Simulation summary

- Ca$_{2}$La$_{4}$Sn$_{2}$CN in No. 139: WC mean atomic volume 26.0 Å3/atom
- Ba$_{2}$PdO$_{4}$ in No. 65: PBEsol mean atomic volume 19.3 Å3/atom
- Ba4YLu3O10 in C2: MACE-MPA-0 (machine-learned potential) Voigt–Reuss–Hill shear modulus 41.13 GPa, VRH Young's modulus 107.3 GPa, highest phonon frequency at q = 0 for the cell used in the calculation 631.8 cm^-1, excess enthalpy over a mechanical mixture of Ima2 Ba$_{2}$Lu$_{2}$O$_{5}$ and Ima2 Ba$_{2}$Y$_{2}$O$_{5}$ 0.704 meV per atom, Poisson's ratio (Voigt–Reuss–Hill average) 0.304, polycrystalline longitudinal elastic wave velocity v$_{l}$ 4.699 km/s
- vanadium(II) selenide in No. 194, [0001] axis strained uniaxially by +1%: SCAN (remark: not the ground state) largest single-site spin moment (m$_{max}$) 2.653 Bohr magnetons
- Ta$_{3}$WO$_{6}$ in No. 146: PET-MAD-S 1.6 (machine-learned potential) mean atomic volume 11.3 Å3/atom
- CaMg3Au4 in P4/mmm: PBEsol lowest Γ-point phonon frequency excluding acoustic modes (imaginary reported as negative) 20.25 cm^-1
- Ga$_{3}$AlBP$_{5}$ in No. 160: r2SCAN formation energy per atom -0.39 eV/atom
- HgTe in F-43m, +1% uniaxial strain along [111]: PBEsol directionally averaged lattice thermal conductivity κ$_{L}$ at 300 K 2.206 W/(m·K), phonon thermal conductivity perpendicular to the c-axis at 300 K 2.189 W/(m·K), lattice thermal conductivity κ$_{L}$ along c at 300 K 2.240 W/(m·K), average κ$_{L}$ at 300 K (isotopically pure) 2.216 W/(m·K); vs experiment: unstrained HgTe (F-43m): thermal conductivity 2.5 W/(m K) (300 K), thermal conductivity 2.1 W/(m K) (293 K); unstrained HgTe (sphalerite, F-43m): thermal conductivity 2 W/(m K) (300 K)
- Ni$_{4}$ZnAl$_{3}$ in No. 123: HSE06 (remark: doubtful: it includes the strain energy of another functional's geometry) formation energy per atom -0.61 eV/atom
- YZrCu$_{2}$In$_{2}$ in No. 187: HSE06 DOS within ~0.2 eV of E$_{F}$ 0.659 states/eV per atom, Voigt–Reuss–Hill shear modulus 40.87 GPa, VRH Young's modulus 105.6 GPa, elastic modulus C$_{11}$ 147.6 GPa, elastic modulus C$_{12}$ 60.45 GPa, elastic modulus C$_{13}$ 64.15 GPa
- Au$_{2}$CdGeS$_{3}$Te in No. 8: PBEsol formation energy per atom -0.17 eV/atom
- InAl$_{5}$P$_{3}$Bi$_{3}$ in No. 156, at the lattice parameters of InAl$_{5}$P$_{3}$Sb$_{3}$: r2SCAN DOS within ~0.4 eV of E$_{F}$ 0.121 states/eV per atom